Computed values

evGW@r²SCAN run on Pb₃Sc₄O₉ (R3̄), in the Ba₃Sc₄O₉ lattice finished: theoretical band gap = 3.1 eV
DFT (PBEsol) run on MgSi2O5 (Cmcm) finished: hole mass (harmonic mean over directions) = 2.652 m_e, shear modulus (Hill average) = 83.78 GPa, Young's modulus (Hill average) = 216.4 GPa, Poisson's ratio (Hill average) = 0.292, longitudinal speed of sound in a polycrystal = 9.014 km/s
rVV10 run on Zr₃S₅Te (P3m1), 3 GPa (remark: without LO-TO splitting) finished: highest zone-center phonon = 339 cm⁻¹
PBEsol+SOC run on Mn₂Fe₂PdPt (P2/m), in the Mn₂Fe₂PdNi lattice finished: density of states within about 0.2 eV of the Fermi level = 1.046 states/eV per atom, largest spin moment on one atom = 3.150 μB, largest orbital moment on one atom, in size = 0.054 μB
HISS run on La₂Ni₈PtSi (Immm) finished: density of states within about 0.4 eV of the Fermi level = 0.366 states/eV per atom
r²SCAN+rVV10 run on lutetium vanadate (Cmcm) finished: formation energy = -3.2 eV per atom
r²SCAN+rVV10 run on Hf2PdTe3Se3 (R3) (remark: doubtful: the gap is so narrow that the bands may be inverted) finished: hole mass (harmonic mean over directions) = 0.517 m_e
r2SCAN meta-GGA run on Rb2PtSe2 (Immm), on the lattice of Rb2PtS2 (remark: without LO-TO splitting) finished: highest zone-center phonon = 239 cm⁻¹
vdW-DF-C09 run on InPS₄ (I222) finished: volume = 24 Å³ per atom; vs measured: InPS4 (I-4): volume 23.87 Å³/atom (diffraction)
DFT-LDA run on CaPbSO₆ (P312) finished: volume = 12 Å³ per atom
HSE06 hybrid DFT run on Cs₂RuBr₅Cl (I4mm) finished: formation energy = -1.3 eV per atom
evGW0@r²SCAN run on ZnO (P42/mnm), +2.4% uniaxial strain along [001], other dimensions held finished: theoretical band gap = 2.7 eV; vs measured: unstrained ZnO (phase not stated): band gap 3.4 eV (bulk, experimental value)
DFT (PBEsol) run on CsCuSe (Cmcm), -2.4% uniaxial strain along [100] finished: static dielectric constant = 8
MACE-MPA-0 (machine-learned potential) run on Rh2Cu3 (R-3m) finished: shear modulus (Hill average) = 61.88 GPa, Young's modulus (Hill average) = 160.5 GPa, elastic constant C11 = 211.6 GPa, elastic constant C12 = 83.54 GPa, elastic constant C13 = 86.36 GPa, elastic constant C33 = 256.4 GPa
WC run on zinc-blende mercuric telluride, 4 GPa finished: volume = 32 Å³ per atom; vs measured: HgTe (F-43m) at ambient pressure: volume 33.70 Å³/atom (diffraction)
DFT-LDA run on Ga₂AlSb₃ (Cm) finished: formation energy = -0.2 eV per atom